1. Cr2Al intermetallic (P-3m1, #164), spins parallel: LDA magnetization M 0.00 μB/atom
2. tetragonal spinel ZnV2O4, at 4 GPa: HSE06 magnetization M 0.00 μB/atom
3. strontium nickel tantalum oxide (Sr2NiTaO6) (Fm-3m, #225), spins ferromagnetic: r²SCAN magnetization M 0.10 μB/atom
4. MnAlGe (Pmmn), spins up-up-down-down: r²SCAN magnetization M 0.00 μB/atom; vs lab value: MnAlGe (P4/nmm): net moment 0.567 μB/atom (extrapolated to 0 K, by magnetisation measurements, on a single crystal)
5. copper chloride (CuCl2), ultrathin sheet, +2.4% uniaxial strain in its plane, at right angles to a shortest lattice vector, other dimensions held: LDA magnetization M 0.00 μB/atom
6. Fe5Si (P-3m1), +1% biaxial strain in the (0001) plane, other dimensions held: PBEsol magnetization M 1.59 μB/atom
7. Fe6In2SnPb3 intermetallic (Imm2, #44), at 6 GPa: PBEsol (remark: not the ground state) magnetization M 0.86 μB/atom
8. iron platinum boride (Fe2PtB2) (P4/mbm, #127): EV93 magnetization M 0.86 μB/atom
9. Mn2Fe3Pt3 intermetallic (R-3m, #166): PBEsol (remark: not the ground state) magnetization M 2.00 μB/atom
10. NbCo4Pt intermetallic (F-43m, #216), +3% biaxial strain in the (001) plane: PBEsol magnetization M 0.83 μB/atom
11. iron cobalt boride (FeCo2B) (Pnma, #62), +2.4% biaxial strain in the (010) plane, other dimensions held: PBEsol magnetization M 1.17 μB/atom
12. rubidium lithium chromium oxide (RbLi2CrO4) (I-42m, #121), spins ferromagnetic: HSE06 magnetization M 0.12 μB/atom
13. Mg3NiO4 (Cmmm): PBEsol magnetization M 0.00 μB/atom
14. lithium chromium hydride (Li3CrH6) (C2/m, #12): MS1 magnetization M 0.30 μB/atom
15. Mn2FeAs (F-43m), +3% biaxial strain in the (110) plane: PBEsol (remark: doubtful) magnetization M 0.75 μB/atom
16. B19 TiAu (Pmma): LDA (VWN) (remark: doubtful: the smearing may have much effect on the result) magnetization M 0.11 μB/atom
17. Ti4CoPt intermetallic (P4/mmm, #123): MS0 magnetization M 0.13 μB/atom
18. SrAgFeF6 (P-31c): PBE+U magnetization M 0.56 μB/atom
19. MnFe4Al3 (P4/mmm): HISS (remark: doubtful: it relaxed to a cell whose proportions differ from the given one's by over 8%) magnetization M 1.90 μB/atom
20. RbNaLiNiO2 (I-4m2), on the lattice of KNaLiNiO2: PBEsol magnetization M 0.17 μB/atom
21. BaRuGeO6 (P312): vdW-DF-C09 magnetization M 0.00 μB/atom
22. Fe3Pd2Ni intermetallic (Imma, #74), +0.8% biaxial strain in the (001) plane: r²SCAN magnetization M 1.75 μB/atom
23. MnCo3Pt2Ni2 (P-4m2), at 4 GPa: HSE06 magnetization M 1.53 μB/atom
24. FeCu7 (I4/mmm): HSE06 magnetization M 0.43 μB/atom
25. Co2O3 (Ia-3), on the lattice of Mn2O3: PBEsol+SOC magnetization M 0.60 μB/atom
26. ZrIrCo4 intermetallic (F-43m, #216), +0.5% uniaxial strain along [001]: OFR2 magnetization M 1.03 μB/atom
27. CrSn2TaO8 (Immm): PBEsol magnetization M 0.25 μB/atom
28. Pt7Co intermetallic (Fm-3m, #225): PBEsol+SOC (remark: doubtful) magnetization M 0.41 μB/atom
29. manganese titanium fluoride (MnTiF6) (Fm-3m, #225), -1.5% biaxial strain in the (111) plane, other dimensions held: DD-r2SCANH magnetization M 0.62 μB/atom
30. Ca3CePd4 intermetallic (P4/mmm, #123): PBEsol magnetization M 0.07 μB/atom
31. CdMn3Se2Te2 (R3m, #160), on the lattice of CdZn3Se2Te2: r2SCAN+rVV10 magnetization M 1.87 μB/atom
32. FeCo2Ga (Fm-3m): r2SCAN+SOC magnetization M 1.29 μB/atom; vs lab value: net moment 1.26 μB/atom